Computed values

Formula  Symmetry  System  Functional  Remark  Result  experimental value
Ti4Al5  I4/mmm, no. 139  -  hybrid DFT (HSE06)  -  electronic DOS in a window of about ±0.2 eV centered on the Fermi energy 0.562 states/eV per atom  -
LaC8  P6/mmm  (10-11) surface, 9.5 Å film  TM  -  electronic DOS in a window of about ±0.2 eV centered on the Fermi energy 0.267 states/eV per atom  -
K2CdO2  Pbcn, no. 60  -  DSH  -  calculated widest band gap in the vicinity of the Fermi level 4.391 eV; calculated energy gap between occupied and unoccupied states 4.391 eV  -
Hf5Ru4Zn  P4/mmm, no. 123  -  MACE-MPA-0 (machine-learned potential)  -  elastic constant C44 72.41 GPa; Poisson's ratio (Voigt–Reuss–Hill average) 0.308; polycrystalline P-wave velocity 4.551 km s⁻¹; isotropic aggregate V_S 2.396 km s⁻¹; Debye temperature derived from elastic moduli 308.5 K  -
FePd2Cu  I4/mmm  (100) surface, 9.7 Å film  hybrid DFT (HSE06)  doubtful: it includes the strain energy of another functional's geometry  E_surf 1.50 J m⁻²  -
Ir3InAl2  P4/mmm, no. 123  (110) slab, slab thickness = 10.5 Å  DFT (r2SCAN)  -  electronic DOS in a window of about ±0.2 eV centered on the Fermi energy 0.425 states/eV per atom  -
rocksalt TaC  -  O_i (q = 0), in the carbon-rich limit, using a cell of 32 atoms  optB88-vdW  doubtful: it includes the strain energy of another functional's geometry  ΔE_f 1.93 eV  -
double perovskite Ba2CdTeO6  -  V_Ba (q = 0), cell size N_atoms = 30  hybrid DFT (HSE06)  -  calculated widest band gap in the vicinity of the Fermi level 2.177 eV; calculated energy gap between occupied and unoccupied states 0.000 eV; net spin magnetization integrated over the cell 2 μ_B; maximum atom-resolved spin moment 0.226 μ_B  undoped Ba2CdTeO6 (I4/m): band gap 3.3 eV (powder, diffuse reflectance)
Rh3BSn  I4/mcm, no. 140  Sb_Sn, site fraction 1/6  DFT-PBEsol  -  substitution energy 0.44 eV  -
Ba5InAl5  P-6m2, no. 187  Sn_Al (4-fold site), site fraction 1/15  r²SCAN+D3(BJ)-ATM  -  electronic DOS in a window of about ±0.4 eV centered on the Fermi energy 0.590 states/eV per atom  -
SrCu2SiS4  I-42m, no. 121  (100) slab, slab thickness = 9.2 Å  DFT-PBEsol  -  CBM depth below vacuum 3.55 eV  -
AgNCO  Cmcm, no. 63  Zn_Ag, with 25% zinc  r²SCAN+D3(BJ)  -  calculated widest band gap in the vicinity of the Fermi level 1.500 eV; calculated energy gap between occupied and unoccupied states 0.000 eV  undoped AgNCO (Cmcm): optical gap 4.0 eV (optical)
Zr3O  R-3c, no. 167  Pb_Zr, site fraction 1/24  mBEEF  doubtful: it includes the strain energy of another functional's geometry  substitution energy 1.08 eV  -
Ni2B  Fm-3m  (311) surface, 8.7 Å film  DFT-PBEsol  -  electron work function 4.66 eV  -
PdAuNiSn2  P3m1  Sb substituting for Sn (next to 3 Ni and 3 Pd), 1 in 12  AM05  -  electronic DOS in a window of about ±0.4 eV centered on the Fermi energy 0.394 states/eV per atom  -
La2Rh3AuSb4  P-4m2, no. 115  Au_Sb (q = 0) (site 3 of 3), cell size N_atoms = 30  r²SCAN+SOC  -  electronic DOS in a window of about ±0.4 eV centered on the Fermi energy 0.493 states/eV per atom  -
Cd2Sn2As3P  Fmm2  -  DFT (r2SCAN)  -  crystallographic density D_x 5.400 g/cm^3; nearest-neighbor distance averaged over all atoms 2.586 angstrom; a 8.443 angstrom; b-axis lattice constant 8.497 angstrom; cell length c 12.31 angstrom; As–neighbour distance averaged over the 4 closest atoms 2.639 angstrom  -
Hf2MoPt  Fm-3m, no. 225  Zn_Pt, site fraction 1/8  DFT-PBEsol  -  substitution energy 1.94 eV  -
La3Pt2CuIn3  P-62m, no. 189  (10-10) slab, slab thickness = 6.7 Å  AM05  doubtful: it includes the strain energy of another functional's geometry  E_surf 1.30 J m⁻²  -
Ba4CaAg  P4/mmm, no. 123  (110) slab, slab thickness = 8.7 Å  HISS  -  calculated bandgap 0.00 eV  -
MgPt3  Cmmm, no. 65  -  hybrid DFT (HSE06)  -  ΔH_f -0.63 eV per atom  MgPt3 (Pm-3m): formation enthalpy -178 kJ/mol, or -0.4612 eV/atom (powder, 298 K, solution calorimetry in tin)
Fe4CoNi15  P4/mmm, no. 123  Mn_Fe (site 2 of 2), with 12.5% manganese  DFT-PBEsol  -  electronic DOS in a window of about ±0.4 eV centered on the Fermi energy 0.960 states/eV per atom; spin polarization P close to the Fermi level -58.40 %; net spin magnetization integrated over the cell 46.2 μ_B; maximum atom-resolved spin moment 3.192 μ_B  -
SrHfO3  R-3c  neutral Hf vacancy, 30-atom cell  DFT (r2SCAN)  doubtful: the cell's symmetry or starting geometry may have kept it from a lower structure  maximum atom-resolved spin moment 0.541 μ_B  -
HfAgZn14  Amm2, no. 38  Ag_Zn (q = 0) (next to 11 Zn), cell size N_atoms = 32  DFT-PBEsol  -  electronic DOS in a window of about ±0.4 eV centered on the Fermi energy 0.295 states/eV per atom  -
CaZn2Ga3  P6/mmm, no. 191  Ni_Zn, site fraction 1/12  hybrid DFT (HSE06)  -  substitution energy -0.91 eV  -
TiTa2B4  Immm, no. 71  Nb_Ta, site fraction 1/10  DFT-PBEsol  -  substitution energy 0.05 eV  -
YGe2NbO6  Amm2, no. 38  (010) slab, slab thickness = 9.3 Å  SOGGA  -  calculated smallest direct gap 2.887 eV  -
Cs2PbPdCl6  Fm-3m, no. 225  Pt_Pd, site fraction 1/4  DFT-PBEsol  -  substitution energy 0.76 eV  -
BaCaScTaO6  F-43m, no. 216  -  DFT-PBEsol  doubtful: the cell and its end members may not have kept one structure  E_mix (ref. Ba2ScTaO6 and Ca2ScTaO6, both Fm-3m) 10.26 meV per atom  -
Mg7InSn2  I4/mmm  (100) surface, 9.6 Å film  DFT (LDA)  doubtful: it includes the strain energy of another functional's geometry  E_surf 0.66 J m⁻²  -
Rh2NiGa3  P4/mmm, no. 123  Zn_Ga (14-fold site), site fraction 1/12  DFT-PBEsol  -  substitution energy 0.09 eV  -
Cs2NbBr2I4  C2/m, no. 12  -  DFT (r2SCAN)  -  ΔH_f -1.40 eV per atom  -